When monoclinic PbCd5S3Se3 (Cm) is calculated with LDA, the calculated smallest direct gap is 1.001 eV. When hexagonal SbPbS2 (P63/mmc) is calculated with LDA (remark: without LO-TO splitting), the top optical phonon is 316 cm-1. When cubic vanadium metal (Im-3m) (at 2.5 GPa) is calculated with EAM (force field), the volume is 14 Å³/atom. In the lab, V (Im-3m) at ambient pressure shows a volume of 13.82 Å³/atom (diffraction). When hexagonal ordered Si0.5Sn0.5 (P63mc) is calculated with PBEsol, the volume is 27 Å³/atom. We ran LDA on rutile niobium(IV) oxide (P42/mnm) and found that its density of states within about 0.2 eV of the Fermi level is 0.495 states/eV per atom. When monoclinic Ba2Sb2O5 (P21/c) (-1% biaxial strain in the (001) plane) is calculated with r²SCAN, the longest distance from Sb to its first shell of neighbours is 2.101 Å and the strain normal to the (001) plane is 0.686 %. We ran PBE on BaVBi2 (I4/mmm) and found that its volume is 33 Å³/atom. When TiAlO3 (R32) is calculated with SCAN, the calculated band gap is 0.2 eV. We ran r2SCAN+SOC on double perovskite Cs2LiLuCl6 (at 1.5 GPa) and found that its calculated band gap is 5.7 eV. We ran PW91 on a sheet of PTeAsSe2 (+3% uniaxial strain in its plane, at right angles to a shortest lattice vector) (remark: doubtful) and found that its electron affinity is 4.4 eV. We ran r2SCAN+D3(BJ) on trigonal SnPtSe4 (P-3m1) and found that its density is 7.344 g/cm³, its mean distance to the nearest neighbour is 2.610 Å, its lattice constant a is 3.769 Å, its lattice constant c is 11.57 Å and its mean distance from the Pt site to its 6 nearest neighbours is 2.523 Å. We ran PBEsol on rhombohedral ordered GaP0.5Sb0.5 (R3m) and found that its lowest optical phonon at the zone centre (negative if imaginary) is 54.49 cm⁻¹. We ran PBEsol on MgCdCu2O4 (Pm) and found that its volume is 12 Å³/atom. We ran PBE on rhombohedral Ta4OsFe2Ir (R-3m) (-2.4% uniaxial strain along [0001]) and found that its density of states within about 0.2 eV of the Fermi level is 0.825 states/eV per atom, its spin polarisation near the Fermi level is 28.17 %, its largest spin moment on one atom is 1.781 μB, its energy relative to the unstrained cell is 6.739 meV/atom and its uniaxial stress, positive in tension is -6.016 GPa. When monoclinic Cu2ZnSnSSe3 (Cm) (+1% biaxial strain in the (001) plane) is calculated with PBE+D3, the energy relative to the unstrained cell is 0.572 meV/atom and the mean in-plane stress, positive in tension is 0.699 GPa. We ran PBEsol on cubic MnZn (Pm-3m) and found that its volume is 13 Å³/atom. In experiments on it, the volume is 14.47 Å³/atom (diffraction).